{"compound": "NaLiBi", "space_group": "P-62m", "method": "r2SCAN+rVV10", "density [g/cm³]": 5.38, "energy above competing phases [meV/atom]": 35, "cohesive energy [eV/atom]": 2.26, "states at Fermi level [per eV per atom]": 0.35}
{"compound": "RbPt5Ge3", "space_group": "Cmcm", "method": "DFT (r2SCAN)", "bulk modulus [GPa]": 126}
{"compound": "β1-Cu3Al (110)", "method": "DFT (r2SCAN)", "surface energy [J/m2]": 1.59}
{"compound": "Ba7PbGa32O56", "space_group": "C2", "method": "DFT (r2SCAN)", "formation energy [eV/atom]": -2.25}
{"compound": "W2O2(PO4)(P2O7)", "space_group": "P21/c", "method": "r2SCAN+U", "magnetic moment [μB/atom]": 0.00}
{"compound": "inverse spinel NiFe2O4", "space_group": "Imma", "system": "(110) surface", "method": "r2SCAN+U+rVV10", "remark": "may be polar", "surface energy [J/m2]": 1.83}
{"compound": "Zr4Ni2N", "space_group": "Fd-3m", "method": "DFT (r2SCAN)", "magnetic moment [μB/atom]": 0.00}
{"compound": "Ag16AuIn15Te24Se8", "space_group": "P1", "method": "r2SCAN+rVV10", "bulk modulus [GPa]": 47}
{"compound": "LiCu4Zn8", "space_group": "I4/mmm", "method": "r2SCAN+rVV10", "shear modulus [GPa]": 49, "Young's modulus [GPa]": 126}
{"compound": "Tl2SeO4 (thallium selenate)", "space_group": "Pnma", "method": "DFT (r2SCAN)", "formation energy [eV/atom]": -0.91, "experiment": "formation enthalpy -151 kcal/mol (298 K)"}
{"compound": "Cr5Rh", "space_group": "P4/mmm", "method": "DFT (r2SCAN)", "density [g/cm³]": 7.59, "energy above competing phases [meV/atom]": 79, "cohesive energy [eV/atom]": 3.78, "states at Fermi level [per eV per atom]": 0.69}
{"compound": "Na3Os4O12", "space_group": "Im-3", "method": "r2SCAN+rVV10, with faces that a learned potential relaxed and DFT didn't", "formation energy of a 5 nm particle, from slabs that a learned potential relaxed and DFT didn't [eV per atom]": -1.260}
{"compound": "Li7W5O16", "space_group": "P-1", "method": "r2SCAN+U", "volume [Å³/atom]": 11.0}
{"compound": "S2O5F2", "space_group": "P-421c", "method": "r2SCAN+rVV10", "lattice energy [kJ/mol]": 62.4}
{"compound": "ordered Mg0.125Cd0.875O", "space_group": "Cm", "method": "HSEsol", "magnetic moment [μB/atom]": 0.00}
{"compound": "Nd2Zn15Ge2", "space_group": "R-3m", "method": "DFT (r2SCAN)", "remark": "4f moments left out", "magnetic moment [μB/atom]": 0.00}
{"compound": "PuSb3", "space_group": "C2/m", "system": "(001) surface", "method": "DFT (r2SCAN)", "surface energy [J/m2]": 0.32}
{"compound": "Zn3InGaO6", "space_group": "R3m", "method": "DFT (r2SCAN)", "density [g/cm³]": 6.13, "energy above competing phases [meV/atom]": 14, "cohesive energy [eV/atom]": 4.22}
{"compound": "ThMoC2", "space_group": "Pnma", "system": "no spin", "method": "DFT (r2SCAN)", "volume [Å³/atom]": 14.2}
{"compound": "paramontroseite vanadium dioxide", "space_group": "Pnma", "method": "DFT (r2SCAN)", "computed band gap [eV]": 0.00, "experiment": "VO2 (phase not stated): band gap 0.67 eV (semiconducting state, below transition)"}
{"compound": "Si2Te", "space_group": "Cmcm", "system": "face: (1 0 0)", "method": "r2SCAN+D4", "share of the equilibrium shape on {100} [%]": 0.0}
{"compound": "ordered Cd0.8Zn0.2Te", "space_group": "R3m", "method": "G0W0 with spin-orbit coupling", "computed band gap [eV]": 1.52, "experiment": "Cd0.8Zn0.2Te (alloy, F-43m): band gap 1.57 eV (300 K, optical transmission cut-on)"}
{"compound": "La2Al2Sn", "space_group": "P4/mbm", "method": "DFT (r2SCAN)", "formation energy [eV/atom]": -0.57}
{"compound": "HfTe", "space_group": "R-3m", "method": "r2SCAN+rVV10", "remark": "the magnetic order is undecided", "largest atomic moment [μB]": 0.09, "magnetisation [T]": 0.06, "size of the spin polarisation at Fermi level [%]": 29, "lead of parallel spins over the best other order [meV per magnetic atom]": 2}
{"compound": "SnTe", "space_group": "F-43m", "method": "HSEsol", "computed least direct gap [eV]": 1.05, "density [g/cm³]": 4.58, "experiment": "SnTe (Fm-3m): density 6.45 g/cm³ (298 K); SnTe (NaCl type, Fm-3m): band gap 0.18 eV (at L)"}
{"compound": "AgSbTe (100)", "space_group": "C2/m", "method": "learned potential, on a structure that it relaxed and DFT didn't", "adsorption energy of H by a learned potential, on a structure that it relaxed and DFT didn't [eV]": 1.29}
{"compound": "chalcopyrite copper gallium telluride", "space_group": "I-42d", "method": "hybrid DFT (HSE06)", "computed least direct gap [eV]": 1.40, "computed band gap with spin-orbit coupling [eV]": 1.14, "experiment": "band gap 1.23 eV (chalcopyrite)"}
{"compound": "Pd2AuSn2", "space_group": "P3m1", "method": "DFT (r2SCAN)", "density [g/cm³]": 11.02, "energy above competing phases [meV/atom]": 45, "cohesive energy [eV/atom]": 3.99, "states at Fermi level [per eV per atom]": 0.33}
{"compound": "Mg8Sn7GeAs16", "space_group": "I-4", "method": "HSEsol", "computed band gap [eV]": 1.29}
{"compound": "Mg2HgSe3 (13-3)", "space_group": "Cc", "method": "r2SCAN+rVV10", "surface energy [J/m2]": 0.52}
{"compound": "stannite-type copper zinc germanium sulfide", "method": "r2SCAN, without spin-orbit coupling, over all directions", "electron effective mass [m_e]": 0.20}
{"compound": "PrNi5", "space_group": "P6/mmm", "method": "DFT (r2SCAN)", "remark": "4f moments left out", "largest atomic moment [μB]": 0.50, "magnetisation [T]": 0.26, "size of the spin polarisation at Fermi level [%]": 52, "lead of parallel spins over the best other order [meV per magnetic atom]": 25}